Formula	Symmetry	System	Theory	Result	experiment
indium aluminum phosphide (InAlP2)	P-4m2, tetragonal	+0.5% [110] uniaxial strain	GW (G0W0 from PBE)	theoretical band gap 2.24 eV	Al0.5In0.5P (alloy, F-43m): smallest direct gap = 2.69 eV (film, 5 K)
Ce2O2Te	I4/mmm	-	WC	net moment 0.40 μB per atom	-
iridium molybdenum oxide (IrMoO5)	Amm2, orthorhombic	+1.2% (001) biaxial strain	rSCAN	density of states within about 0.2 eV of the Fermi level 0.260 states/eV per atom	-
BaSr2Ti3O9	P-3m1	-	MACE-MPA-0+D3(BJ) (machine-learned potential)	elastic constant C44 108.6 GPa; Poisson's ratio (Hill average) 0.242; longitudinal speed of sound in a polycrystal 7.825 km/s; transverse speed of sound in a polycrystal 4.567 km/s; elastic Debye temperature 653.1 K	-
LiOH	P4/nmm, tetragonal	+2% (001) biaxial strain	LDA	hole mass (harmonic mean over directions) 1.691 m_e; energy relative to the unstrained cell 1.550 meV/atom; mean in-plane stress, positive in tension 1.569 GPa	-
Ni4GeSi3	Pm, monoclinic	+1% [010] uniaxial strain	PBE+rVV10L	density of states within about 0.2 eV of the Fermi level 0.267 states/eV per atom	-
rocksalt TaN	-	-	PBEsol	density 15.41 g/cm³; mean distance to the nearest neighbour 2.190 Å; lattice constant a 4.380 Å; mean distance from the Ta site to its 6 nearest neighbours 2.190 Å	density = 15.6 g/cm³ (δ, fcc), a = 4.336 Å (δ, NaCl type, 298 K)
K-Cu-In compound KCu4In6	P-6m2, hexagonal	-	PET-OMAD-S (machine-learned potential)	lowest optical phonon at the zone centre (negative if imaginary) 46.72 cm⁻¹	-
titanium molybdenum cobalt silicide (TiMo2Co2Si3)	Cmcm, orthorhombic	under 6 GPa	r²SCAN+rVV10	density of states within about 0.4 eV of the Fermi level 0.401 states/eV per atom	-
rocksalt BaSe	-	under 1.5 GPa	GW (G0W0 from PBE)	theoretical smallest direct gap 3.116 eV	BaSe (NaCl type, Fm-3m) at ambient pressure: smallest direct gap = 3.66 eV (single crystal, 2 K, direct gap at X point)
MnFePtNi9	Amm2	+4.5% uniaxial strain along [100]	PBEsol	density of states within about 0.4 eV of the Fermi level 1.145 states/eV per atom; spin polarisation near the Fermi level -41.48 %; largest spin moment on one atom 3.161 μB; energy relative to the unstrained cell 11.33 meV/atom	-
Sb4Se3Te3	P-1, triclinic	+2% (001) biaxial strain	r²SCAN+D3(BJ)	lattice constant a 4.239 Å; lattice constant b 7.267 Å; lattice constant c 10.11 Å; density 6.034 g/cm³; mean distance to the nearest neighbour 2.889 Å; shortest distance from Se to its first shell of neighbours 2.778 Å	-